{"formula": "Cu/Ru(0001), 230 °C, 3 Pa", "xc": "RPBE", "lowest swap energy with the first subsurface layer [eV]": 1.46, "Ea(O + H) [eV]": 1.18}
{"formula": "Si: the Si(001) surface with 1 C, 2 O and 3 H added, structure cddf4f", "xc": "DFT-r2SCAN", "E − E_start [eV]": -0.36}
{"formula": "K2PtF6 (potassium hexafluoroplatinate)", "sg": "P42/m", "xc": "r²SCAN+rVV10", "ΔHf [eV per atom]": -2.4, "expt.": "K2PtF6 (P-3m1): formation enthalpy -2055 kJ/mol, or -2.367 eV per atom (at 298 K, by solution calorimetry)"}
{"formula": "Ba4Al2Hf2O11", "sg": "P63/mmc", "xc": "DFT-r2SCAN", "ΔHf [eV per atom]": -3.4}
{"formula": "Ni5Al", "sg": "P2/m", "xc": "DFT-r2SCAN", "volume per atom [A^3/atom]": 11}
{"formula": "Au2ZrBr6", "sg": "C2/m", "xc": "r²SCAN+rVV10", "density [g/cm3]": 5.94, "E_hull (compound itself excluded from the hull) [meV atom⁻¹]": 76, "crystal binding energy relative to isolated atoms [eV per atom]": 3.35}
{"formula": "GeCl4 (germanium(IV) chloride)", "sg": "P21/c", "xc": "vdW-DF-cx", "volume per atom [A^3/atom]": 32, "expt.": "volume 29.76 Å³/atom (193 K, diffraction)"}
{"formula": "In2PAs on −1.35%-strained Al3GaSb4 (cation first)", "xc": "HSE06 with PBE spin-orbit shift and PBE potential alignment", "remark": "positive if it keeps its carrier in the second material", "valence band offset [eV]": 0.459, "conduction band discontinuity [eV]": -0.657}